compound  symmetry  case  method  remark  result  experiment
Al7Ga2P3As6  Cm  -4.5% uniaxial strain along [100], other dimensions held  PBE+D3(BJ)  -  calculated smallest direct gap 1.664 eV  -
ZrMoN2  R-3m  -  GGA-PBE  doubtful: it includes the strain energy of another functional's geometry  formation energy -0.93 eV/atom  -
hcp Ti  -  -  GFN1-xTB (tight binding)  -  elastic constant C44 46.85 GPa; Poisson's ratio (Hill average) 0.337; longitudinal speed of sound in a polycrystal 7.230 km/s; transverse speed of sound in a polycrystal 3.587 km/s; elastic Debye temperature 454.9 K  C44 46.7 GPa (hcp), Poisson's ratio 0.322 (300 K), longitudinal speed of sound 5.99 km/s (298 K), transverse speed of sound 3092 m/s (hcp, polycrystal), Debye temperature 420 K (low-temperature value)
MoRu11  R32  +1% uniaxial strain along [1-100], other dimensions held  vdW-DF  -  calculated band gap 0.00 eV  -
Tl2SbBi  P4/mmm  -1% uniaxial strain along [001]  DFT-LDA  -  density of states within about 0.2 eV of the Fermi level 0.486 states/eV per atom; mean Fermi velocity 6.578 10⁵ m/s; energy relative to the unstrained cell 0.046 meV/atom; uniaxial stress, positive in tension -0.344 GPa  -
Li2TaSbO6  R3  at 9 GPa  GGA-PBE  -  change in volume -5.737 %  -
2H-WSe2  P63/mmc  +2% uniaxial strain along [1-100]  PBE+D3(BJ)  -  calculated smallest direct gap 1.455 eV  WSe2 (P63/mmc): smallest direct gap 1.69 eV (as the energy of the A exciton, extrapolated to 0 K, by reflectance contrast spectroscopy, on a flake 20 nm thick)
L12 Pt3Fe  Pm-3m  -  GGA-PBEsol  -  formation energy -0.18 eV/atom  formation enthalpy -82.6 kJ/mol (give or take 0.024)
In4GaAlP6  Cm  -  r²SCAN  doubtful: it includes the strain energy of another functional's geometry  formation energy -0.45 eV/atom  -
epsilon-GaSe  -  -  r2SCAN+D3(BJ)  -  volume 24.5 Å³/atom  volume 24.14 Å³/atom (diffraction)
Mg3STe2  P3m1  -  GGA-PBEsol  -  hole mass (harmonic mean over directions) 0.440 m_e; shear modulus (Hill average) 12.91 GPa; Young's modulus (Hill average) 35.03 GPa; elastic constant C11 61.51 GPa; elastic constant C12 30.73 GPa  -
Rb3CoF6  I4/mmm  -  PET-OMat-S (machine-learned potential)  without LO-TO splitting  highest zone-center phonon frequency 724 cm-1  -
ordered LiBr0.75Cl0.25  Pm-3m  -  GGA-PBE  -  volume 20.0 Å³/atom  -
ordered Mg0.5Cd0.25Zn0.25S  Cm  -  r2SCANh  -  calculated smallest direct gap 3.387 eV  -
CsW3O9  P6/mmm  -0.5% uniaxial strain along [0001]  GGA-PBEsol  -  lattice constant a 7.426 Å; lattice constant c 3.807 Å; density 7.565 g/cm³; mean distance to the nearest neighbour 2.021 Å; shortest distance from Cs to its first shell of neighbours 3.325 Å; longest distance from Cs to its first shell of neighbours 4.173 Å  -
ordered Cd0.5Zn0.5SnO3  R3  -  HSE06@PBE  -  calculated band gap 2.90 eV  -
cubic BaZrO3  Pm-3m  +1.5% biaxial strain in the (001) plane  PBE0  -  calculated smallest direct gap 5.597 eV  unstrained BaZrO3 (cubic perovskite, Pm-3m): smallest direct gap 4.89 eV (UV-visible transmittance)
BiSbO4  P2_1/c  -  SevenNet-l3i5+D3(BJ) (machine-learned potential)  -  volume 14.8 Å³/atom  BiSbO4 (C2/c): volume 12.86 Å³/atom (293 K, diffraction)
WSSe  -  isolated sheet, -2.4% biaxial strain in its plane  GGA-PBEsol  without LO-TO splitting  highest zone-center phonon frequency 428 cm-1  -
ordered Cd0.5Zn0.5S0.5Se0.5  Pmm2  -1% biaxial strain in the (010) plane  GGA-PBE  -  volume 24.4 Å³/atom  -
Cs2Na2VO4  C2/m  -  PBE+U  -  formation energy -1.81 eV/atom  -
Sr2RuSnO6  I4/m  -  revPBE  -  density of states within about 0.2 eV of the Fermi level 0.487 states/eV per atom; spin polarisation near the Fermi level -99.96 %; largest spin moment on one atom 1.248 μB  -
Mg3Sb2  Pn-3m  -  PBE+D3  -  volume 28.7 Å³/atom  Mg3Sb2 (P-3m1): volume 26.18 Å³/atom (diffraction)
NaLiTaNbO6  C2  +1% biaxial strain in the (100) plane  SevenNet-l3i5 (machine-learned potential)  -  energy relative to the unstrained cell 1.131 meV/atom; mean in-plane stress, positive in tension 1.306 GPa  -